First-principles data

Calculations on rhombohedral zirconium vanadium nitride ZrV2N3 [R32] with PBEsol yield an electron-phonon resistivity at 300 K of 69 micro-ohm cm.
Calculations on cubic calcium gold phosphide Ca2AuP [Fm-3m] with PBEsol yield a heat of formation of -0.9 eV/atom.
Calculations on tetragonal TiNb2Mn3 intermetallic [P4/mmm] with PET-OMat-S (machine-learned potential) (remark: without LO-TO splitting) yield a maximum zone-center phonon frequency (no LO-TO splitting) of 316 cm^-1.
In experiments on MoP (P-6m2), the volume is 14.35 Å³/atom (diffraction). Calculations on orthorhombic molybdenum phosphide [Cmcm] with HSE06 yield an atomic volume of 14 Å^3/atom.